SnRhTiLi (F-43m, cubic) was studied in r²SCAN, where its mean lattice thermal conductivity at 300 K equals 12.69 W/(m K) and its mean lattice thermal conductivity at 300 K with a single isotope of each element equals 13.27 W/(m K).

Within r²SCAN, ZrTa2Mo (P4/mmm) is found to have a resistivity at 300 K of 33 μΩ cm.

Within WC, SnZnIn2N4 (Pm, monoclinic) is found to have a theoretical band gap of 0.0 eV.

AgLiCl2 (P-4m2, tetragonal) was studied in GGA-PBEsol (remark: without LO-TO splitting), where its highest zone-center phonon frequency equals 322 cm⁻¹.

GeSi2 (P-3m1, trigonal) was studied in r²SCAN, where its lattice constant a equals 3.895 Å, its lattice constant c equals 9.535 Å, its density equals 3.414 g/cm³, its mean distance to the nearest neighbour equals 2.369 Å, its shortest distance from Ge to its first shell of neighbours equals 2.391 Å and its longest distance from Ge to its first shell of neighbours equals 2.406 Å.

Hg3Mg2Se3Te2 (R3m, rhombohedral) (under biaxial strain of -1.5% in the (0001) plane) was studied in r²SCAN, where its lowest optical phonon at the zone centre (negative if imaginary) equals 15.01 cm⁻¹.

AuRb3SeS (R3c, rhombohedral) was studied in GGA-PBEsol, where its theoretical smallest direct gap equals 2.108 eV.

NaRbS (P4/nmm, tetragonal) (+1% uniaxial deformation along [001]) was studied in PET-MAD-S 1.6 (machine-learned potential), where its mean lattice thermal conductivity at 300 K equals 1.848 W/(m K), its lattice thermal conductivity across the c axis at 300 K equals 2.097 W/(m K), its lattice thermal conductivity along the c axis at 300 K equals 1.351 W/(m K) and its mean lattice thermal conductivity at 300 K with a single isotope of each element equals 1.853 W/(m K).

Within DFT-LDA, tantalum monoboride (Cmcm, orthorhombic) is found to have a density of states within about 0.2 eV of the Fermi level of 0.209 states/eV per atom and a mean Fermi velocity of 6.733 10⁵ m/s.

Within PET-MAD-S 1.6+D3(BJ) (machine-learned potential), SnNaAs (P63mc, hexagonal) (remark: without LO-TO splitting) is found to have a highest zone-center phonon frequency of 229 cm⁻¹.

Within PET-OMat-S (machine-learned potential), ScZnAlO4 (Imma) (remark: without LO-TO splitting) is found to have a highest zone-center phonon frequency of 661 cm⁻¹.

Ag4RuCuSc4 (Cmmm, orthorhombic) was studied in N12, where its density of states within about 0.4 eV of the Fermi level equals 0.595 states/eV per atom.

Na2KSb (R3m, rhombohedral) was studied in GGA-PBEsol, where its elastic constant C33 equals 14.78 GPa, its elastic constant C44 equals 4.37 GPa, its Poisson's ratio (Hill average) equals 0.227, its longitudinal speed of sound in a polycrystal equals 3.114 km/s, its transverse speed of sound in a polycrystal equals 1.850 km/s and its elastic Debye temperature equals 185.2 K.

ZnCs2F5 (P4/mmm, tetragonal) (under biaxial strain of -1% in the (001) plane) was studied in GGA-PBEsol, where its lowest optical phonon at the zone centre (negative if imaginary) equals 55.61 cm⁻¹.

VTi2C3 (P4/mmm, tetragonal) was studied in r2SCAN+SOC, where its volume equals 10 Å³ per atom.

Mn2SiSe4 (Cmmm, orthorhombic) was studied in r²SCAN, where its density equals 5.010 g/cm³, its mean distance to the nearest neighbour equals 2.539 Å, its lattice constant a equals 7.754 Å, its lattice constant b equals 10.62 Å, its lattice constant c equals 3.653 Å and its mean distance from the Si site to its 6 nearest neighbours equals 2.503 Å. Measurements on Mn2SiSe4 (orthorhombic, Pnma) find a density of 4.66 g/cm³ (X-ray density).

ZnMg2P2 (P3m1, trigonal) was studied in HSE, where its theoretical smallest direct gap equals 2.183 eV.

PbZn4SeTe4 (R3m) was studied in TASK, where its hole mass (harmonic mean over directions) equals 0.371 m_e.

Within GGA-PBEsol, K2RbTeH (P4/mmm, tetragonal) is found to have a lowest optical phonon at the zone centre (negative if imaginary) of 51.99 cm⁻¹, a mean electronic relative permittivity of 3.982, a long-wavelength refractive index (mean over directions) of 1.996 and a birefringence (extraordinary less ordinary index) of 0.008.

AuAg3Se2 (R32, rhombohedral) was studied in r²SCAN, where its formation energy equals -0.1 eV per atom. As measured, AuAg3Se2 (I4132) has a formation enthalpy of -77 kJ/mol, or -0.133 eV per atom (at 298 K, by galvanic cell measurements).

indium monosulfide (Pnnm, orthorhombic) (under biaxial strain of -1.2% in the (100) plane) was studied in HSE (remark: doubtful: the result may owe much to the strain of another method's geometry), where its theoretical band gap equals 2.4 eV. In the lab, unstrained InS (Pnnm) shows a band gap of 1.9 eV (single crystal, 300 K, optical measurements).

beta-cristobalite silicon dioxide (I-42d, tetragonal) (under biaxial strain of +4.5% in the (110) plane) was studied in non-SCC DFTB (tight binding), where its volume equals 15 Å³ per atom. Measurements on unstrained SiO2 (P3221) find a volume of 12.55 Å³/atom (diffraction).

Within BEEF-vdW, Ga2NP (P3m1, trigonal) is found to have a volume of 16 Å³ per atom.

Within r2SCAN+rVV10, TlGaSSe (C2/m) is found to have a hole mass (harmonic mean over directions) of 0.338 m_e.